First-principles data

MnZn [Pm-3m, #221]; PBEsol (remark: doubtful); Hill shear modulus: 46.22 GPa; Young's modulus (Voigt–Reuss–Hill average): 124.4 GPa; elastic tensor component C11: 143.4 GPa; Poisson's ratio (Hill): 0.345
Al5N3As2 [I-4m2, #119]; PBEsol; mean density of states in a window of roughly ±0.2 eV centred on E_F: 0.208 states/eV per atom
Cu4Mn4PAs3 [Amm2, #38], (001) in-plane biaxial strain of +2%; PBEsol (remark: not the ground state); mean density of states in a window of roughly ±0.4 eV centred on E_F: 0.640 states/eV per atom; degree of spin polarisation around E_F: -14.94 %; largest atomic spin magnetic moment: 3.004 μB; strain-induced change in total energy: 2.826 meV atom⁻¹
ScYAl2O6 [P-3m1, #164], (11-20) in-plane biaxial strain of +1.6%; PBEsol; strain perpendicular to the (11-20) plane: -1.470 %
LiI [Fm-3m, #225]; LDA; theoretical VBM–CBM gap: 4.01 eV [lab value: band gap = 6.1 eV (rock salt, mostly low-temperature values)]
Ga6PAs5 [P3m1], on the lattice of Al6PAs5; PBEsol; average nearest-neighbor distance: 2.434 Å; average nearest-neighbor distance at the 4-coordinate Ga site: 2.445 Å
alpha-LiAlO2; PBEsol+D3(BJ); theoretical VBM–CBM gap: 6.47 eV
GaSe, sheet, +2.4% biaxial strain in its plane; HSE06@PBE; electron affinity: 3.79 eV
PdSe2 [Pa-3], at 3 GPa; PBE; average volume per atom: 19.9 A^3/atom [lab value: PdSe2 (Pbca) at ambient pressure: volume = 21.20 Å³/atom (diffraction)]
Mg4Zn3O7 [Cm, #8], +3% uniaxial deformation along [001]; PBEsol; average volume per atom: 9.7 A^3/atom
Pt3NiGeSi3 [Pm, #6]; SevenNet-l3i5 (machine-learned potential); heat of formation: -0.58 eV atom⁻¹
VPdTe2S2 [P2/m, #10]; PET-OMat-S (machine-learned potential); lowest ω_opt(Γ) (< 0 if imaginary): 47.72 1/cm
Pb2TaSnO6 [P4/mmm]; SevenNet-l3i5 (machine-learned potential); B_0: 97 GPa
ScPb2TaO6 [Amm2, #38], -0.5% uniaxial deformation along [001]; PBEsol; longest Ta–neighbour distance in the first coordination sphere: 1.960 Å; strain averaged over the two transverse directions: 0.111 %
half-Heusler ScPdSb [F-43m], +1.5% biaxial strain in the (110) plane; GW (G0W0 from PBE); theoretical VBM–CBM gap: 0.31 eV [lab value: unstrained ScPdSb (F-43m): band gap = 0.23 eV]
Fe5NiO8 [F-43m, #216]; SevenNet-l3i5 (machine-learned potential); Hill shear modulus: 31.27 GPa; Young's modulus (Voigt–Reuss–Hill average): 84.40 GPa; elastic tensor component C11: 114.4 GPa; elastic tensor component C12: 83.24 GPa; elastic tensor component C44: 49.65 GPa; Poisson's ratio (Hill): 0.350